Computed values

formula; space group; system; method; remark; result; experiment
SrSm; R3̄m; -; MACE-MPA-0 (machine-learned potential); -; ΔE_f 0.20 eV atom⁻¹; -
t-hafnium oxide; -; -; r2SCAN0; -; calculated lowest direct band-gap energy E_dir 7.549 eV; HfO2 (monoclinic, P21/c): smallest direct gap 5.61 eV (powder, 300 K, diffuse reflectance)
RbYV₂O₆; P4/mmm; -; PET-OMat-S (machine-learned potential); -; average volume per atom 11.9 Å³/atom; -
Hf₂TiS₆; P3̄m1; -0.8% (0001) biaxial strain; PBE+D3(BJ); doubtful: the gap is so narrow that the bands may be inverted; direction-averaged hole mass m_h (harmonic mean) 0.563 mₑ; -
Li₂Co₂Ge₂O₇; Ama2; -; PBE+U; -; ΔE_f -1.93 eV atom⁻¹; -
ZrHfSiGe; Pmmm; lattice parameters set to ZrTiSiGe values; PW91; -; "density of states within about 0.2 eV of the Fermi energy 0.395 states/eV per atom; mean Fermi velocity ⟨v_F⟩ 5.121 10⁵ m/s"; -
Ti4RhAl7; Pmmm; -; PBE; -; "calculated density 4.263 g/cm^3; ⟨d_NN⟩ 2.756 Å; lattice parameter a 3.899 Å; b-axis length 3.988 Å; c-axis length 12.11 Å; average nearest-neighbor distance at the 12-coordinate Rh site 2.776 Å"; -
PdNiGeSi; Pmm2; -; SCAN; -; "density of states within about 0.2 eV of the Fermi energy 0.272 states/eV per atom; mean Fermi velocity ⟨v_F⟩ 6.828 10⁵ m/s"; -